formula & space group & system & functional & remark & result & lab value \\
\hline
Sc3FeSn & Pm-3m & - & PET-OMat-S (machine-learned potential) & - & frequency of the lowest Γ-point optical mode (negative values denote imaginary frequencies) 60.74 cm-1 & - \\
tetragonal LiFeO$_{2}$ & I4$_{1}$/amd & spins parallel & DFT-r2SCAN & - & average DOS within approximately ±0.4 eV of the Fermi level 0.142 states/eV per atom; spin polarisation in the vicinity of the Fermi level -24.57 %; largest on-site spin moment 4.141 Bohr magnetons & LiFeO2 (tetragonal, I41/amd): ordered moment 4.5 μB (for Fe, 77 K) \\
orthorhombic ScRhCoSi$_{2}$ & F222 & - & DFT-PBEsol & doubtful: it relaxed to a cell whose proportions differ from the given one's by over 8% & average DOS within approximately ±0.4 eV of the Fermi level 0.503 states/eV per atom; energy relative to the I-4m2 ordering -7.792 meV per atom & - \\
Nb2MoCrN4 & P-6m2 & - & AM05 & - & average DOS within approximately ±0.2 eV of the Fermi level 0.453 states/eV per atom & - \\
LiCd2GaSe3S & P1 & - & DFT-PBEsol & - & m$_{h}$* (harmonic average over directions) 0.384 m₀; relative energy taking the Cm atomic ordering with 67% unlike-species pairs as zero 20.94 meV per atom & - \\
hexagonal TaW$_{3}$Se$_{8}$ & P-6m2 & +1.6% biaxial strain in the (0001) plane, other dimensions held & GFN1-xTB (tight binding) & - & calculated E$_{g}$ 0.00 eV & - \\
tetragonal SiGe$_{4}$C$_{3}$ & I-42m & +4.5% biaxial strain in the (100) plane & rSCAN & - & average volume per atom 14.9 Å³ per atom & - \\
tetragonal ordered Ba$_{2.5}$Sr$_{0.5}$LaCd$_{4}$ & I4/mmm & - & WC & - & average DOS within approximately ±0.4 eV of the Fermi level 0.823 states/eV per atom & - \\
tetragonal Co$_{3}$Ni$_{5}$ & I-4m2 & - & MACE-MPA-0 (machine-learned potential) & - & C$_{44}$ 148.1 GPa; Hill-averaged Poisson ratio 0.283; aggregate compressional wave velocity V$_{P}$ 6.459 km s⁻¹; aggregate shear-wave velocity V$_{S}$ 3.554 km s⁻¹; Θ$_{D}$ (elastic) 530.9 K & - \\
chalcopyrite AgAlS$_{2}$ & I-42d & - & MS0 & - & average volume per atom 21.3 Å³ per atom & volume 20.80 Å³/atom (diffraction) \\
tetragonal LaZn$_{3}$Al & I4mm & - & PET-OMat-S (machine-learned potential) & without LO-TO splitting & maximum zone-center phonon frequency (no LO-TO splitting) 286 cm-1 & - \\
trigonal Ti$_{3}$TaZn$_{2}$C$_{2}$ & P3m1 & - & DFT-PBEsol & - & bulk elastic modulus 145 GPa & - \\
tetragonal U$_{2}$N$_{2}$Te & I4/mmm & - & BEEF-vdW & - & calculated E$_{g}$ 0.00 eV & - \\
TiSe3 & Cmcm & +2.4% biaxial strain in the (010) plane, other dimensions held & vdW-DF2 & doubtful: the gap is so narrow that the bands may be crossed or inverted & calculated smallest valence-to-conduction band gap at the same k-point 0.159 eV & - \\
orthorhombic MnPtCo$_{3}$Ni$_{3}$ & Amm2 & - & DFT-r2SCAN & - & magnetization M 1.46 μ_B/atom & - \\
triclinic C$_{9}$H$_{8}$BrNO & P-1 & at 6 GPa & HSE06+D3(BJ) & - & calculated E$_{g}$ 3.81 eV & - \\